Within PW91, a 2D sheet of SnO is found to have a conduction band minimum below the vacuum level of 2.44 eV. Within SevenNet-l3i5 (machine-learned potential), orthorhombic Sc₃GaN₄ [Pmm2] is found to have a mean atomic volume of 13.0 A^3/atom. Zn6P3As [R-3m] was studied in PET-OMat-S (machine-learned potential), where its incompressibility equals 67 GPa. Within rigid-ion Morse (force field), trigonal Zn₅MgO₆ [P3m1] (uniaxially strained by -1.5% along [11̄00]) is found to have a mean atomic volume of 11.7 A^3/atom. Within PBE+D3(BJ), monoclinic MoW₂S₃Se₃ [Cm] is found to have a calculated min. direct gap of 1.415 eV. Within rigid-ion Morse (force field), rutile GeO₂ (under biaxial strain of +1% in the (001) plane) is found to have a mean atomic volume of 9.5 A^3/atom. As measured, unstrained GeO2 (P42/mnm) has a volume of 9.21 Å³/atom (diffraction). Within LDA, orthorhombic Co₂VTiSi₂ [Pmn2₁] is found to have an average DOS within approximately ±0.4 eV of the Fermi level of 0.824 states/eV per atom. monoclinic Ir₆MoTi₅ [Pm] (under biaxial strain of +1.5% in the (010) plane) was studied in PBEsol, where its average DOS within approximately ±0.4 eV of the Fermi level equals 0.727 states/eV per atom, its ΔE vs. the undeformed cell equals 7.551 meV per atom and its ⟨σ_∥⟩ (tension positive) equals 5.289 GPa. Within r2SCAN, CaSi2 [P6/mmm] (on the lattice of BaSi2) is found to have an average DOS within approximately ±0.2 eV of the Fermi level of 0.551 states/eV per atom and a ⟨v_F⟩ of 7.494 10⁵ m/s. VPt3 [Pm-3m] (on the lattice of VZn3) was studied in LDA, where its calculated VBM–CBM gap equals 0.00 eV. tetragonal TiHfSr₂O₆ [I4/m] (under biaxial strain of +1.5% in the (001) plane) was studied in PBEsol, where its length of lattice vector a equals 5.684 angstrom, its cell parameter along the c axis equals 7.973 angstrom, its D_calc equals 6.414 g/cc, its average nearest-neighbour interatomic distance equals 2.107 angstrom, its minimum first-shell distance around O equals 1.940 angstrom and its maximum first-shell bond length around oxygen equals 2.076 angstrom. monoclinic Mo₅NbN₆ [C2/m] was studied in vdW-DF (remark: doubtful: it includes the strain energy of another functional's geometry), where its enthalpy of formation equals -0.66 eV per atom. Within PBEsol, NiCuAl5 [Cm] is found to have an average DOS within approximately ±0.2 eV of the Fermi level of 0.352 states/eV per atom. chalcopyrite ZnGeAs₂ was studied in r2SCAN, where its mean atomic volume equals 22.5 A^3/atom. Experiment gives it a volume of 22.40 Å³/atom (diffraction). Within r2SCAN, beta-Ge₃N₄ (under biaxial strain of -1.2% in the (0001) plane) is found to have a conduction-band effective mass of 0.26 m_e. GeSi5N8 [Pm] (+2.4% biaxial strain in the (010) plane) was studied in PBEsol, where its length of lattice vector a equals 7.880 angstrom, its b lattice parameter equals 2.920 angstrom, its cell parameter along the c axis equals 7.917 angstrom, its D_calc equals 3.413 g/cc, its average nearest-neighbour interatomic distance equals 1.767 angstrom and its minimum first-shell distance around N equals 1.748 angstrom. Within PBEsol, Y2ScGaN4 [R-3m] (-4.5% uniaxial strain along [1-100]) is found to have a hole effective mass (harmonic mean over directions) of 0.474 m_e, a ΔE vs. the undeformed cell of 19.34 meV per atom and a σ (uniaxial, tension positive) of -12.03 GPa. monoclinic NiPtCo₂Ge₈ [C2/m] (biaxially strained by +1.6% in the (001) plane, cell otherwise fixed) was studied in r2SCAN, where its average DOS within approximately ±0.4 eV of the Fermi level equals 0.314 states/eV per atom, its ΔE vs. the undeformed cell equals 6.596 meV per atom and its ⟨σ_∥⟩ (tension positive) equals 4.292 GPa. orthorhombic Ti₇Hf₂ [Amm2] (uniaxially strained by +2% along [100]) was studied in PBE, where its average DOS within approximately ±0.2 eV of the Fermi level equals 0.973 states/eV per atom, its ΔE vs. the undeformed cell equals 4.830 meV per atom and its σ (uniaxial, tension positive) equals 3.947 GPa. Within PBEsol, In4PSb3 [P-4m2] (on the lattice of In4AsSb3) is found to have an average nearest-neighbour interatomic distance of 2.757 angstrom and a mean bond length between the P site and its 4 nearest neighbours of 2.649 angstrom. Within PBEsol, monoclinic Ga₃P₂As [Cm] (atomic ordering with Imm2 symmetry) is found to have a length of lattice vector a of 6.747 angstrom, a b lattice parameter of 11.68 angstrom, a cell parameter along the c axis of 3.894 angstrom, a D_calc of 4.584 g/cc and an average nearest-neighbour interatomic distance of 2.367 angstrom. Within rigid-ion Morse (force field), orthorhombic Zr₂SrBaO₆ [Pmm2] (remark: doubtful) is found to have a G_Hill of 101.7 GPa, an E_VRH of 257.0 GPa, a single-crystal elastic constant C11 of 387.0 GPa, a single-crystal elastic constant C12 of 78.60 GPa, a single-crystal elastic constant C13 of 77.22 GPa and a single-crystal elastic constant C33 of 387.9 GPa. Within PBEsol, monoclinic Hg₂SSe [Cm] is found to have a mean atomic volume of 27.2 A^3/atom. Within PBEsol, tetragonal LiCs₂AsBr₆ [P4/mmm] (at the lattice parameters of Cs₂LiSbBr₆) is found to have an average nearest-neighbour interatomic distance of 2.880 angstrom and a mean bond length between the As site and its 6 nearest neighbours of 2.700 angstrom. Within HSE06@PBE, rhombohedral BiNaO₃ [R3c] (initial space group Cc) is found to have a calculated VBM–CBM gap of 1.41 eV. When BiNaO3 (R-3) is measured, the band gap is 2.6 eV. monoclinic SiGe₃O₈ [C2] (uniaxially strained by -1% along [010]) was studied in r2SCAN, where its conduction-band effective mass equals 0.49 m_e. Within HSE06, monoclinic CrMo₃N₄ [C2/m] is found to have a net magnetic moment μ of 0.00 μB per atom. Within HSE06, orthorhombic SnZrPb₂O₆ [Pmm2] is found to have a calculated VBM–CBM gap of 3.42 eV. rock-salt InN [Fm-3m] was studied in r2SCAN, where its G_Hill equals 109.6 GPa, its E_VRH equals 274.7 GPa, its single-crystal elastic constant C11 equals 292.5 GPa, its single-crystal elastic constant C12 equals 132.1 GPa and its single-crystal elastic constant C44 equals 135.1 GPa. thortveitite-type Sc₂Si₂O₇ was studied in PBEsol0, where its calculated VBM–CBM gap equals 7.06 eV. Within PBEsol, tetragonal ZrHfPb₂O₆ [P4/mmm] (remark: doubtful) is found to have a conduction-band effective mass of 0.26 m_e. Within SevenNet-l3i5 (machine-learned potential), trigonal PbGe₃ [P3m1] is found to have a lowest ω_opt(Γ) (< 0 if imaginary) of 21.26 1/cm.